First-principles data

| Compound | Space group | Case | Method | Remark | Result | experiment |
|---|---|---|---|---|---|---|
| Sc4AlSn | P-6m2 | - | PBE | - | density 4.08 g/cm³; cohesive energy 4.30 eV/atom; states at Fermi level 1.29 per eV per atom | - |
| AgPtO3 | Fd-3m | - | r²SCAN | - | largest atomic moment 0.20 μB; magnetisation 0.18 T; size of the spin polarisation at Fermi level 96 %; lead of parallel spins over the best other order 12 meV per magnetic atom | - |
| Ca2Ni3F12 | R-3 | - | r²SCAN+U | the magnetic order is undecided | largest atomic moment 1.75 μB; magnetisation 0.21 T; lead of parallel spins over the best other order 0.0 meV per magnetic atom | - |
| Rb5Te2Br | R3m | - | HSE06 | - | calculated least direct gap 2.61 eV | - |
| NaGe3P3 | Pmc21 | - | PBE | - | density 3.38 g/cm³; energy above competing phases -20 meV/atom; cohesive energy 3.44 eV/atom | - |
| Ca2SiSe4 | Fd-3m | - | r²SCAN+rVV10 | - | density 3.91 g/cm³; energy above competing phases 181 meV/atom; cohesive energy 4.23 eV/atom | - |
| Cs2LiLuF6 | Fm-3m | - | HSE06 | - | calculated band gap 9.38 eV | - |
| Ge3As4Te2 | P-3m1 | - | r²SCAN+rVV10 | - | formation energy 0.08 eV per atom | - |
| Li3NdSb2 | P-3m1 | - | r²SCAN+rVV10 | 4f moments left out | magnetic moment 0.00 μB per atom | - |
| Sr2CuF6 | Cmce | - | PBE | - | calculated band gap 1.49 eV | - |
| Bi2GaAlO6 | R3 | - | HSE06 | - | calculated band gap 4.16 eV | - |
| V5ReN4 | P-6m2 | - | r²SCAN | - | calculated band gap 0.00 eV | - |
| YIr2C | R-3m | - | the learned potential PET-MAD, at its own relaxed structure and not DFT's | - | volume in a learned potential, at its own relaxed structure 18.77 Å³ per atom; formation energy in a learned potential, at its own relaxed structures 0.371 eV per atom; energy above rivals in a learned potential, at its own relaxed structures 1034 meV per atom | - |
| CeCo3B2 | P6/mmm | without spin polarization | r²SCAN | - | bulk modulus 225 GPa | - |
| MgFe3Co3P4 | P-6m2 | - | r²SCAN | the magnetic order is undecided | magnetic moment 0.22 μB per atom | - |
| CuNiO2 | P63/mmc | - | r²SCAN | - | calculated band gap 0.00 eV | CuNiO2 (phase not stated): band gap = 2.4 eV (sol-gel film, grain size 115 nm) |
| SrAgAs | P6_3/mmc | - | HSE06 with spin-orbit coupling | - | excess of the least direct gap over the band gap by HSE06 with spin-orbit coupling 0.00 eV; narrowing of HSE06's band gap by spin-orbit coupling 0.06 eV | - |
| kieserite-type ZnSeO4·H2O | - | - | r²SCAN | - | density 3.90 g/cm³; energy above competing phases -28 meV/atom; cohesive energy 3.61 eV/atom | - |
| Ba2CeO4 | Cmce | - | r²SCAN | - | calculated least direct gap 2.63 eV | - |
| TlAgTe | R-3m | - | HSE06 | - | calculated least direct gap 1.48 eV | - |
| β-manganese sulfide | F-43m | - | r²SCAN | - | formation energy -1.12 eV per atom | formation enthalpy = -47.6 kcal/mol (β, sphalerite, 298 K) |
| calcium carbide | C2/m | - | r²SCAN | - | volume 16.2 Å³ per atom | CaC2 (P-1): volume = 16.32 Å³/atom (diffraction) |
| Li4Fe3F12 | P1 | - | r²SCAN+U | - | largest atomic moment 4.03 μB; magnetisation 0.34 T; lead of parallel spins over the best other order -34.9 meV per magnetic atom | - |
| NaOH | R-3 | - | PBE | - | formation energy -1.28 eV per atom | NaOH (α, Cmcm): formation enthalpy = -426.6 kJ/mol (298 K) |